ErTl (Pm-3m): calculated and measured properties

### Lattice constant a
| source | value | notes |
|---|---|---|
| PBEsol | 3.762 Å | calculated |
| experiment | 3.704 Å | CsCl type |
| experiment | 3.715 Å | CsCl type, 298 K |

### Volume
| source | value | notes |
|---|---|---|
| PBEsol | 26.63 Å³/atom | calculated |
| r2SCAN | 26.13 Å³/atom | calculated |
| SevenNet-0 (machine-learned potential) | 26.87 Å³/atom | calculated |
| experiment | 25.64 Å³/atom | diffraction |